Simulation summary

Task: estimate the PET-OMAD-S+D3(BJ) (machine-learned potential) result for gamma-GaSe (R3m) (-1.2% isotropic strain within the (0001) plane).
Answer: atomic volume 22.4 Å^3/atom
Experiment gives unstrained GaSe (P63/mmc) a volume of 24.13 Å³/atom (diffraction).

Q: What does PBEsol give for monoclinic NaNiSe2 (C2/c) (+2% isotropic strain within the (001) plane)?
A: The atomic volume is 21.1 Å^3/atom.

Q: What does PET-OMat-S (machine-learned potential) give for tetragonal Ba2HgCuO4 (P4/mmm)?
A: The atomic volume is 19.0 Å^3/atom.

Q: What does PBE+D3(BJ) give for monoclinic AgAsBr4 (C2/m)?
A: The atomic volume is 28.0 Å^3/atom.

Q: What does PBE give for MgTe (Fm-3m) (+0.5% biaxial strain in the (001) plane)?
A: The atomic volume is 27.7 Å^3/atom.
In the lab, unstrained MgTe (P63mc) shows a volume of 33.00 Å³/atom (diffraction).

Task: estimate the AM05 result for rhombohedral LiScF4 (R-3m) (at a pressure of 2.5 GPa).
Answer: atomic volume 10.8 Å^3/atom

Task: estimate the PET-MAD-S 1.6 (machine-learned potential) result for LiGaAsCl (I212121) (at 6 GPa).
Answer: atomic volume 19.6 Å^3/atom

Task: estimate the GFN1-xTB (tight binding) result for SnGe6C (P3m1).
Answer: atomic volume 21.8 Å^3/atom

Task: estimate the LDA result for tetragonal Na3BrI2 (P4/mmm).
Answer: atomic volume 28.3 Å^3/atom

Q: What does MACE-MPA-0 (machine-learned potential) give for orthorhombic AlPb2TaO6 (Pmm2)?
A: The atomic volume is 12.8 Å^3/atom.

Q: What does PBE give for orthorhombic YNiCu (Imma)?
A: The atomic volume is 16.3 Å^3/atom.

Task: estimate the PBEsol result for Na3F2Cl (C2/m).
Answer: atomic volume 15.6 Å^3/atom